CaCoSi2O6 in C2/c was studied in DFT-PBEsol, where its magnetic moment equals 0.30 Bohr magnetons per atom. SrAg4AsSb in R3m, No. 160 (-1.6% uniaxial strain along [0001]) was studied in DFT-PBEsol, where its average strain perpendicular to the loading direction equals 0.315 %. HfWO4 in P4/mmm, No. 123 (+3% biaxial strain in the (110) plane, other dimensions held) was studied in DFT-PBEsol, where its calculated Eg equals 0.00 eV. ordered Mg0.75Zn0.25O in P4/mmm, No. 123 was studied in revPBE+U, where its mean atomic volume equals 9.7 Å^3/atom. Within DFT-PBEsol, PdNiGe2 in Pmn21 (+2.4% biaxial strain in the (001) plane) is found to have a mean atomic volume of 15.3 Å^3/atom. Within DFT-PBE, ScTaB4 in Pmmm is found to have a unit-cell parameter a of 3.099 angstrom, a b-axis length of 3.395 angstrom, a unit cell dimension c of 5.384 angstrom, a volumetric mass density of 7.889 g/cm3, a mean distance to the closest neighbouring atom of 2.014 angstrom and a shortest B nearest-neighbour distance of 1.785 angstrom. Within DFT (r2SCAN), Zn3TlPAs2 in P-6m2, No. 187 (-1% biaxial strain in the (0001) plane) is found to have a unit-cell parameter a of 3.913 angstrom, a unit cell dimension c of 11.27 angstrom, a volumetric mass density of 6.459 g/cm3, a mean distance to the closest neighbouring atom of 2.493 angstrom, a shortest P nearest-neighbour distance of 2.259 angstrom and a distance from phosphorus to the furthest atom in its first coordination sphere of 2.407 angstrom. filled skutterudite CaFe4Sb12 was studied in DFT (r2SCAN), where its magnetic moment equals 0.12 Bohr magnetons per atom. Within DFT-PBE, wurtzite zinc monosulfide is found to have a VRH shear modulus G of 25.19 GPa, a VRH Young's modulus of 66.66 GPa, a C11 of 100.7 GPa, a C12 of 48.76 GPa and a C13 of 37.23 GPa. Measurements on it find a shear modulus of 33.3 GPa (single crystal), a Young's modulus of 87.3 GPa (single crystal), a C11 of 131.2 GPa, a C12 of 59 GPa (single crystal, ultrasonic) and a C13 of 45 GPa (single crystal, ultrasonic). Fe3Pt2Ni5 in C2/m, No. 12 (+4.5% biaxial strain in the (001) plane) was studied in DFT-PBE, where its magnetic moment equals 1.23 Bohr magnetons per atom. Within DFT-PBEsol, a 2D form of PbPTe3 is found to have a conduction band minimum below the vacuum level of 4.05 eV. cubic BaTiO3 in Pm-3m (+1.5% shear strain between [001] and [110]) was studied in vdW-DF-cx, where its electron band mass equals 0.57 m_e. Experimentally, BaTiO3 (P4mm) has an electron mass of 6.5 m_e (n-type). Within DFT-PBE, hafnium(IV) silicate in R-3m, No. 166 (-1.5% biaxial strain in the (0001) plane) (remark: doubtful) is found to have a reciprocal of the direction-averaged inverse hole effective mass of 2.005 m_e. Within CHGNet 0.3.0 (machine-learned potential), double perovskite Ba2MgWO6 in Fm-3m (+0.8% biaxial strain in the (001) plane) is found to have a strain energy Es of 0.729 meV/atom and a direction-averaged in-plane stress σip (positive for tension) of 1.055 GPa. Within PET-OMat-S (machine-learned potential), zincblende tin monocarbide in F-43m, No. 216 is found to have a compression modulus of 119 GPa. Within MACE-MPA-0 (machine-learned potential), MgAl2TiO6 in P4/mmm, No. 123 (remark: without LO-TO splitting) is found to have a highest-frequency Γ mode without LO–TO splitting of 856 1/cm. As2Pb2O7 in Fd-3m, No. 227 was studied in DFT (r2SCAN), where its volumetric mass density equals 8.203 g/cm3, its mean distance to the closest neighbouring atom equals 2.017 angstrom, its unit-cell parameter a equals 10.31 angstrom and its average nearest-neighbor distance at the 6-coordinate As site equals 1.937 angstrom. In experiments on As2Pb2O7 (phase not stated), the density is 6.85 g/cm³ (288 K). rocksalt lead monotelluride (+2% uniaxial strain along [001]) was studied in PET-OMAD-S (machine-learned potential), where its mean atomic volume equals 34.1 Å^3/atom. As measured, unstrained PbTe (Fm-3m) has a volume of 33.60 Å³/atom (diffraction). Within DFT-PBE, Mn2CoAgSb2 in R3m (-1% uniaxial strain along [11-20]) is found to have a mean atomic volume of 19.1 Å^3/atom. Within rVV10, PdSeS in Pca2_1, No. 29 (+0.75% biaxial strain in the (001) plane) is found to have a strain energy Es of 0.874 meV/atom and a direction-averaged in-plane stress σip (positive for tension) of 0.862 GPa. A 2D form of MoSSe was studied in optB86b-vdW, where its conduction band minimum below the vacuum level equals 4.17 eV. Ti2Pd2AlP in R3m, No. 160 was studied in PET-OMat-S (machine-learned potential), where its C44 equals 43.11 GPa. PbSi5C3Ge3 in Cm, No. 8 was studied in SevenNet-0 (machine-learned potential), where its compression modulus equals 90 GPa. HfTi2VO8 in Cmmm, No. 65 was studied in DFT (LDA), where its maximum local spin moment equals 0.801 μ_B.